Calculated properties

* MgCdZn2O4 [Pm], (010) in-plane biaxial strain of +1%: HSE06@PBE calculated smallest direct gap 2.367 eV
* Sr4Ru2CoNiSi4 [P1]: r2SCAN+rVV10 E_f -0.54 eV/atom
* La2AuAgSi2 [P-6m2]: SevenNet-0 (machine-learned potential) stiffness matrix element C44 23.71 GPa, Poisson's ratio (Hill) 0.362, vL (polycrystal) 3.798 km s⁻¹, transverse wave speed cT in a polycrystalline solid 1.766 km s⁻¹, θD from elastic constants 205.8 K
* IrCr2SbO8 [Cmmm], +0.75% strain applied along the [001] axis: HSE06 hybrid DFT (remark: doubtful) net spin moment 0.33 μB per atom
* Sr2AuAsO6 [C2/m], -0.75% biaxial strain in the (010) plane: GGA-PBEsol directional harmonic mean hole mass ⟨1/mh*⟩⁻¹ 2.829 m_0, energy relative to the unstrained structure 1.107 meV per atom, avg. in-plane stress (+ = tension) -1.565 GPa
* MgZn3S4 [R3m]: GGA-PBEsol E_f -0.95 eV/atom
* tetragonal zircon bismuth vanadium tetraoxide, +1.5% strain applied along the [001] axis: DFT-LDA V/N 14.0 Å^3/atom; vs experiment: unstrained BiVO4 (I41/amd): volume = 14.63 Å³/atom (diffraction)
* zirconium tin carbide MAX phase: r2SCAN+SOC N(E) within ~0.2 eV of EF 0.384 states/eV per atom
* B2 CoFe [Pm-3m], (110) in-plane biaxial strain of +1.5%: PET-OMat-S (machine-learned potential) V/N 11.7 Å^3/atom; vs experiment: unstrained CoFe (Pm-3m): volume = 11.66 Å³/atom (diffraction)
* Ru2NiAl [P4/mmm]: rSCAN N(E) within ~0.2 eV of EF 0.796 states/eV per atom, mean carrier speed at the Fermi energy 3.898 10⁵ m/s
* Au4MnGa [Cmmm]: r2SCAN+rVV10 E_f -0.20 eV/atom
* Cu2InMnSe4 [I-42m]: MS-PBEl net spin moment 0.50 μB per atom
* WNi7 [P-6m2]: DFT-LDA E_f -0.05 eV/atom
* Zn2SbPO6 [Cmcm]: HSE06 hybrid DFT calculated smallest direct gap 4.511 eV, directional harmonic mean hole mass ⟨1/mh*⟩⁻¹ 2.846 m_0
* VCoGe [Pnma], (001) in-plane biaxial strain of -1.6%: MGGAC calculated bandgap 0.00 eV
* V4Re3 [R-3m]: MACE-MPA-0 (machine-learned potential) E_f -0.35 eV/atom